Simulation summary

Q: What does r2SCAN+rVV10 give for delta-GaSe (#186)?
A: The volume is 24.6 Å³/atom.
In experiments on GaSe (P63mc), the volume is 24.41 Å³/atom (diffraction).

Q: What does PBE+U give for NiBi2VO6 (#146)?
A: The volume is 12.6 Å³/atom.

Task: estimate the PBE+D3(BJ) result for MgCdTe2 (#115) (remark: without LO-TO splitting).
Answer: highest zone-center phonon 271 cm-1

Q: What does DFT-PBEsol give for Ga3NAs2 (I-4m2) (on the lattice of Al3NAs2)?
A: The bulk modulus is 105 GPa.

Q: What does MACE-MPA-0 (machine-learned potential) give for HfZrO4 (P-4m2) (-1.5% biaxial strain in the (001) plane, other dimensions held) (remark: without LO-TO splitting)?
A: The highest zone-center phonon is 663 cm-1.

Q: What does DFT (LDA) give for MgSnSeTe (#187) (0.5 GPa)?
A: The volume is 34.1 Å³/atom.

Task: estimate the DFT-PBE result for HfO2 (P42/mnm) (on the lattice of RuO2).
Answer: mean distance to the nearest neighbour 1.951 Å and mean distance from the Hf site to its 6 nearest neighbours 1.982 Å

Q: What does HSE06@PBE give for MgHgS2 (#160) (+3% biaxial strain parallel to (0001))?
A: The calculated band gap is 1.54 eV.

Task: estimate the DFT (r2SCAN) result for LiCa2Mg (#225) (-1.5% biaxial strain parallel to (001)).
Answer: density of states within about 0.2 eV of the Fermi level 0.999 states/eV per atom and mean Fermi velocity 4.747 10⁵ m/s

Q: What does DFT (LDA) give for CsCl-type YRh (8 GPa) (remark: without LO-TO splitting)?
A: The highest zone-center phonon is 166 cm-1.

Task: estimate the rev-vdW-DF2 result for CdI2-type FeI2 (-3% biaxial strain parallel to (0001)).
Answer: magnetic moment 0.00 μB/atom

Task: estimate the PBE+U result for Pb2NiV2O8 (#11).
Answer: magnetic moment 0.00 μB/atom

Task: estimate the DFT-PBE result for Pb2SeTe (#166).
Answer: lowest optical phonon at the zone centre (negative if imaginary) 26.77 cm⁻¹

Q: What does DFT-PBEsol give for InGa2As3 (Pm) (Pm order with 44% unlike pairs)?
A: The calculated band gap is 0.00 eV.

Task: estimate the DFT (r2SCAN) result for C40 TaGe2 (-1.5% biaxial strain parallel to (10-10)).
Answer: density of states within about 0.2 eV of the Fermi level 0.341 states/eV per atom, energy relative to the unstrained cell 9.777 meV/atom and mean in-plane stress, positive in tension -6.481 GPa

Q: What does EAM (force field) give for Ta2MoCo9 (R3m) (+1.6% biaxial strain in the (0001) plane)?
A: The energy relative to the unstrained cell is 6.687 meV/atom and the mean in-plane stress, positive in tension is 5.280 GPa.

Q: What does DFT (r2SCAN) give for In2Ge2O7 (#227) (-0.5% biaxial strain parallel to (110))?
A: The energy relative to the unstrained cell is 0.597 meV/atom and the mean in-plane stress, positive in tension is -1.845 GPa.

Task: estimate the MACE-MPA-0 (machine-learned potential) result for Sr2ZrHfO6 (P4/mbm).
Answer: formation energy -3.47 eV/atom

Task: estimate the DFT-PBE result for CuGaTi2O6 (#146).
Answer: lattice constant a 5.112 Å, lattice constant c 13.89 Å, density 5.150 g/cm³, mean distance to the nearest neighbour 1.918 Å, shortest distance from Ga to its first shell of neighbours 1.971 Å and longest distance from Ga to its first shell of neighbours 2.103 Å

Q: What does r2SCAN+rVV10 give for SnGeSeTe (#6)?
A: The lattice constant a is 4.726 Å, the lattice constant b is 4.106 Å, the lattice constant c is 11.49 Å, the density is 5.928 g/cm³, the mean distance to the nearest neighbour is 2.673 Å and the β of the conventional cell is 90.98 °.

Task: estimate the DFT-PBE result for Ba3Al2HfO8 (#8).
Answer: electron effective mass 0.53 m_e

Task: estimate the GW (G0W0@PBE) result for SnSiO4 (#65).
Answer: calculated band gap 4.14 eV

Task: estimate the r2SCAN+rVV10 result for InGa3Se4 (#156) (under uniaxial strain of +2.4% in the [11-20] direction).
Answer: energy relative to the unstrained cell 3.642 meV/atom and uniaxial stress, positive in tension 1.858 GPa

Task: estimate the rev-vdW-DF2 result for VFe2Co (#123) (under uniaxial strain of -0.75% in the [100] direction) (remark: doubtful).
Answer: magnetic moment 1.05 μB/atom

Task: estimate the PBE+D2 result for ScGe2SbTe5 (#156) (under uniaxial strain of -0.5% in the [11-20] direction).
Answer: hole mass (harmonic mean over directions) 0.116 m_e

Task: estimate the B3LYP result for HfSn3S8 (#166).
Answer: calculated smallest direct gap 1.998 eV

Q: What does MACE-MPA-0 (machine-learned potential) give for Sr2MnCoO6 (P4/mmm) (-0.8% biaxial strain in the (100) plane)?
A: The volume is 11.6 Å³/atom.

Task: estimate the PBE+D3(BJ) result for hexagonal GaTe (#194).
Answer: formation energy -0.31 eV/atom
Experimentally, GaTe (C2/m) has a formation enthalpy of -78.8 kJ/mol (298 K, calorimetry).

Q: What does PET-OMAD-S (machine-learned potential) give for BaZrGe2Si2 (Imm2)?
A: The lowest optical phonon at the zone centre (negative if imaginary) is -30.76 cm⁻¹.

Q: What does DFT-PBEsol give for TaNbN2 (#123)?
A: The calculated band gap is 0.00 eV.

Q: What does DFT-PBEsol give for CdSnO3 (#12) (+2% biaxial strain parallel to (010)) (remark: doubtful: the gap is so narrow that the bands may be inverted)?
A: The hole mass (harmonic mean over directions) is 4.180 m_e.

Task: estimate the DFT-PBEsol result for HfGe2SiO8 (#6) (lattice parameters set to HfSn2SiO8 values).
Answer: hole mass (harmonic mean over directions) 1.683 m_e